rock-salt magnesium sulphide, (001) in-plane biaxial strain of -1.5%; BLYP+D3; volume: 17.9 Å³ per atom [observed: unstrained MgS (Fm-3m): volume = 17.61 Å³/atom (diffraction)]
TiNbTa2Si8 (C222), -1.2% biaxial strain in the (010) plane; PET-OMat-S (machine-learned potential); volume: 14.4 Å³ per atom
ordered FeCuIn0.5Al0.5 (P-6m2, hexagonal); DFT (PBE); volume: 14.0 Å³ per atom
HTaO3 (R-3c); DFT (PBE); volume: 9.1 Å³ per atom